Simulation summary

YV2Ga2 in #139, P = 10 GPa by DFT (PBEsol) (remark: without LO-TO splitting) → top zone-centre optical mode 306 cm^-1
MgHg2ZnS4 in I-42m by HSE06 hybrid DFT → calculated energy gap 1.83 eV
Pb2SnSTe2 in #156, -0.8% (0001) biaxial strain by PET-OMat-S (machine-learned potential) → average volume per atom 31.6 Å3/atom
SrZn2GaSi in #107 by r2SCAN meta-GGA (remark: without LO-TO splitting) → top zone-centre optical mode 313 cm^-1
K3HCl2 in P-3m1, +1.5% uniaxial strain along [11-20] by M05 → calculated energy gap 5.57 eV
RuPt3 in Pm-3m by PET-OMAD-S (machine-learned potential) → average volume per atom 14.6 Å3/atom
As2Sb2SeSTe4 in #10 by r²SCAN+D3(BJ) → E_f -0.12 eV atom⁻¹
BaPt3Ag2 in #191 by HSE06 hybrid DFT → calculated energy gap 0.00 eV
InAl7N5AsP2 in #6 by MACE-MPA-0 (machine-learned potential) → average volume per atom 14.7 Å3/atom
AuAlS2 in #166 by LDA (VWN) → calculated energy gap 1.37 eV
CaAu3SnGe in #187 by PET-OMat-S (machine-learned potential) → average volume per atom 23.1 Å3/atom
Ga4Se3S2 in #12 by r2SCAN meta-GGA → mass per unit volume 5.266 g/cm^3, mean nearest-neighbour distance 2.509 Å, length of lattice vector a 12.53 Å, b-axis length 3.691 Å, lattice parameter c 9.174 Å, cell angle beta (conventional cell) 120.4 degrees
W2Mo2Si7Ge in #107, P = 4.5 GPa by r²SCAN+SOC → average volume per atom 13.3 Å3/atom
CoZn3Te4 in P-42m by r2SCAN meta-GGA → compression modulus 50 GPa
FeTeSe in #31 by DFT (PBEsol) → average volume per atom 18.1 Å3/atom
Fe2Pd4CuPt in #65, P = 12 GPa by v2-sregTM → DOS near E_F (about ±0.2 eV) 0.586 states/eV per atom, spin polarisation near the Fermi level -38.22 %, largest local spin magnetic moment μ_spin 3.224 μB
TaV2Ru3Co3Pt3 in #2 by PET-OMat-S (machine-learned potential) → Hill-averaged shear modulus G_H 147.9 GPa, isotropic Young's modulus in the Voigt–Reuss–Hill (VRH) scheme 366.9 GPa, maximum zone-centre vibrational frequency of the computational cell 254.0 cm^-1, energy of mixing ΔE_mix (reference states: VRuCoPt and TaRuCoPt, both in space group Pmmm) 12.79 meV atom⁻¹, Voigt-Reuss-Hill Poisson ratio ν_VRH 0.240, polycrystalline longitudinal sound velocity 5.604 km/s
PTeSe in #12 by r2SCAN meta-GGA → average P-site bond length (6 nearest neighbors) 2.764 Å
SrPb2Bi in P4/mmm by vdW-DF3-opt1 → E_f -0.46 eV atom⁻¹
Ag2TeI4 in #87, +1.6% (100) biaxial strain by SOGGA11-X → calculated lowest direct bandgap 4.055 eV
Sn2GeSi9 in #156 by DFT (PBEsol) → compression modulus 78 GPa
ScSbSe in #129, +4.5% [001] uniaxial strain by HSE06 hybrid DFT → DOS near E_F (about ±0.2 eV) 0.350 states/eV per atom, σ_uniaxial (tensile > 0) 3.850 GPa
Zr2NbAg in P4/mmm by MACE-MPA-0 (machine-learned potential) → average volume per atom 20.7 Å3/atom
Al3AsSb2 in #115 by optB88-vdW (remark: doubtful: it includes the strain energy of another functional's geometry) → E_f -0.32 eV atom⁻¹
K2NiF4-type Ca2SiO4 in #139, +2% (100) biaxial strain by rev-vdW-DF2 (remark: without LO-TO splitting) → top zone-centre optical mode 782 cm^-1
Lu3ScS8 in #1, in the unit cell of YLu3S8 by DSH → calculated lowest direct bandgap 3.384 eV
Sr3Ca3CoCu2Al3 in #8, P = 1 GPa by HSE06 hybrid DFT → average volume per atom 30.0 Å3/atom
ordered RbCl0.25Br0.75 in #221 by PET-MAD-S 1.6 (machine-learned potential) → average volume per atom 40.4 Å3/atom
ordered PbGe0.5Sn0.5 in #156 by DFT-LDA → lowest ω_opt(Γ) (< 0 if imaginary) 22.44 cm^-1
Zr2TiSi6 in #21 by HSE06 hybrid DFT → calculated energy gap 0.00 eV
Ag2O3 in #43, -2% (100) biaxial strain by HSE06 hybrid DFT → average volume per atom 12.3 Å3/atom [observed: unstrained Ag2O3 (Fdd2): volume = 12.36 Å³/atom (diffraction)]
MgZnCdSe2Te in P1 by sX-LDA → calculated energy gap 1.82 eV